Simulation summary

compound  space group  system  measured  theory  remark  result
As1 Na3 S4 (001)  I-43m  t_film = 14.0 Å  -  GGA-PBEsol  -  CBM depth below vacuum 4.32 eV
As1 Ga2 P1  R3m  germanium-on-arsenic substitution (GeAs) (site 1 of 2), substituted fraction x = 1/8  -  GGA-PBEsol  -  a 3.914 Å; lattice parameter c 38.67 Å; doped-site bond distance d_avg, averaged over the 4 nearest neighbours 2.411 Å; change in average atomic volume 0.067 %
Ge1 N4 Si1 Sn1 (100)  P21/m  t_film = 14.2 Å  -  GGA-PBE  -  CBM depth below vacuum 4.86 eV
Ir2SbAsS2  P21  (001) surface, 17.7 Å film  -  r²SCAN  doubtful: it includes the strain energy of another functional's geometry  surface formation energy 1.31 J m⁻²
rutile SnO2  P42/mnm  (100) surface, 7.1 Å film  SnO2 (P42/mnm): electron affinity = 4.5 eV  GGA-PBEsol  -  CBM depth below vacuum 6.32 eV
AuNiPdSn  P3m1  (11-20) surface, 6.0 Å film  -  r²SCAN  doubtful  density of states N(E) averaged over approximately E_F ± 0.2 eV 0.680 states/eV per atom
Br2 Cl1 Cs1 Pb1  P4/mmm  -  -  GGA-PBE  -  direction-averaged hole mass m_h (harmonic mean) 0.175 m_e
ScGaN2  R-3m  Ge substituting for Ga, 1 in 7  -  LAK  doubtful: it includes the strain energy of another functional's geometry  substitution energy 2.43 eV
cuprite-type Ag2O (111)  -  t_film = 5.4 Å  -  GGA-PBEsol  -  average nearest-neighbor distance 2.046 Å; separation of the film's two opposite outermost atomic planes 4.180 Å; shortest interatomic distance 2.018 Å
Al5 Ga1 N6  Cm  carbon-on-nitrogen substitution (CN) (site 2 of 6), substituted fraction x = 1/18  -  SevenNet-l3i5 (machine-learned potential)  -  substitution energy 4.11 eV
Cd3 Hg1 S4  P-43m  -  -  GGA-PBEsol  doubtful  volume per atom 25.0 Å³/atom
C1 Si1  P-6m2  ultrathin sheet, 3-layer stack  C1 Si1 (4H, P63mc): electron affinity = 3.2 eV  rev-vdW-DF2  -  CBM depth below vacuum 3.09 eV
Ge1 O4 Si1 (001)  P21/c  t_film = 9.4 Å  -  r²SCAN  -  calculated minimum direct band gap 3.514 eV
Cl3 Cs2 F3 Pt1  Fmm2  -  -  HSEsol  doubtful: it includes the strain energy of another functional's geometry  E_mix (ref. Cs2PtF6 and Cs2PtCl6, both Fm-3m) 31.52 meV atom⁻¹
Nb1 S1 Se1  R3m  ultrathin sheet, 3-layer stack  -  PBE+D3(BJ)  -  energy of cleavage 0.61 J m⁻²
C2 Nb1 Zr1  R-3m  tungsten-on-niobium substitution (WNb), substituted fraction x = 1/7  -  vdW-DF-cx  doubtful: it includes the strain energy of another functional's geometry  substitution energy 1.29 eV
Y3ScHfZrO10  Cm  -  -  SevenNet-0 (machine-learned potential)  -  formation energy per atom -3.54 eV atom⁻¹
cubic perovskite CaTiO3  -  -  CaTiO3 (perovskite, Pnma): bulk modulus = 177 GPa (adiabatic aggregate value)  rigid-ion Morse (force field)  -  compression modulus 178 GPa
AlB2-type YB2 (11-20)  P6/mmm  t_film = 11.5 Å  -  optB88-vdW  doubtful: it includes the strain energy of another functional's geometry  surface formation energy 2.15 J m⁻²
As1 Nb2 P1  Imm2  -  -  GGA-PBE  -  density of states N(E) averaged over approximately E_F ± 0.4 eV 0.277 states/eV per atom
Mo1 Nb1 S4  Cm  -  -  optB88-vdW  -  density of states N(E) averaged over approximately E_F ± 0.2 eV 0.494 states/eV per atom
S2 Se3 Sn3 Te1  -  ultrathin sheet  -  GGA-PBEsol  doubtful  CBM depth below vacuum 5.43 eV
D03-ordered Fe3Co (110)  -  t_film = 8.0 Å  -  EAM (force field)  -  surface formation energy 1.61 J m⁻²
ScBAs2  Cm  Sn substituting for Sc (12-fold site), 1 in 9  -  r²SCAN  doubtful: it includes the strain energy of another functional's geometry  substitution energy 3.11 eV
Ge3 Si2  Cm  boron-on-silicon substitution (BSi) (next to 3 Ge and 1 Si), x_B = 12.5%  Si0.4Ge0.6 (alloy, amorphous): optical gap = 1.41 eV (film, hydrogenated alloy)  GGA-PBEsol  -  calculated largest gap near E_F 0.220 eV; calculated HOMO-LUMO gap 0.000 eV
Mo2 W1  Fmmm  -  -  GGA-PBEsol  -  density of states N(E) averaged over approximately E_F ± 0.2 eV 0.590 states/eV per atom; average electron speed at the Fermi level 7.264 10⁵ m/s
Ga1 In2 Se3  Cm  ultrathin sheet, 1 layer thick  -  PBE+D3(BJ)  -  formation energy per atom -0.42 eV atom⁻¹
Si-I  -  -  band gap = 1.12 eV (diamond cubic, 300 K, absorptance spectroscopy with Tauc analysis)  HSE  -  calculated energy gap 1.30 eV
As1 F2 H8 P1  Cm  -  -  r2SCAN+D3(BJ)-ATM  doubtful: it includes the strain energy of another functional's geometry  E_mix (ref. H4PF and H4AsF, both P63mc) 0.133 meV atom⁻¹
Nb1 P1 Zr1 (001)  Pnma  t_film = 12.4 Å  -  GGA-PBEsol  -  surface formation energy 2.28 J m⁻²
alpha-quartz SiO2 (0001)  P3121  t_film = 12.9 Å  bulk SiO2 (P42/mnm): optical gap = 8.75 eV (single crystal, 290 K, optical absorption threshold)  GGA-PBE  -  calculated minimum direct band gap 3.710 eV
Ti4PdPt3Sn4  P-43m  -  -  GGA-PBEsol  -  formation energy per atom -0.80 eV atom⁻¹